Simulation summary

| formula | space group | case | experiment | theory | remark | maximum zone-center phonon frequency (no LO-TO splitting) [1/cm] |
|---|---|---|---|---|---|---|
| GaInY2Se6 | P-6m2 | - | - | MACE-MPA-0+D3(BJ) (machine-learned potential) | without LO-TO splitting | 228 |
| CdO | Fm-3m | -0.8% uniaxial strain along [110] | unstrained CdO (rocksalt, Fm-3m): highest zone-centre phonon 262 cm⁻¹ (infrared measurements) | PBEsol | without LO-TO splitting | 259 |
| 2H-SiC | - | -0.5% uniaxial strain along [0001] | unstrained SiC (3C (zinc blende), F-43m): highest zone-centre phonon 797.5 cm⁻¹ (292 K, FTIR reflectance) | r2SCAN | without LO-TO splitting | 856 |
| rutile TiO2 | - | +0.5% biaxial strain in the (001) plane | unstrained TiO2 (rutile, P42/mnm): highest zone-centre phonon 24.78 THz (B2g mode, Raman scattering) | GFN1-xTB (tight binding) | without LO-TO splitting | 659 |
| Cu2SSe | R3m | - | - | PBEsol | without LO-TO splitting | 316 |
| CoScH2 | Pmmm | - | - | PBEsol | without LO-TO splitting | 1593 |
| Ti2Ta2CN | Pm | - | - | MACE-MPA-0 (machine-learned potential) | without LO-TO splitting | 591 |
| ZrS2 | - | sheet | - | CHGNet 0.3.0 (machine-learned potential) | without LO-TO splitting | 301 |
| VZrSiGe | Pmm2 | - | - | PET-MAD-S 1.6 (machine-learned potential) | without LO-TO splitting | 364 |
| GaIn2YO6 | P-6m2 | - | - | PBE | without LO-TO splitting | 651 |
| Hg2Cd4SSe5 | P3m1 | - | - | PET-OMat-S (machine-learned potential) | without LO-TO splitting | 253 |
| PtRu | P4/mmm | - | - | PBEsol | without LO-TO splitting | 212 |
| HfZrO4 | P-4m2 | -0.5% uniaxial strain along [001] | - | PBE | without LO-TO splitting | 642 |
| Cd2SeTe | P3m1 | - | - | PBE+D3(BJ) | without LO-TO splitting | 177 |
| Ga4PAsSb2 | I-4 | - | - | LDA | without LO-TO splitting | 348 |
| β′-RuTa | - | - | - | PET-OMat-S (machine-learned potential) | without LO-TO splitting | 146 |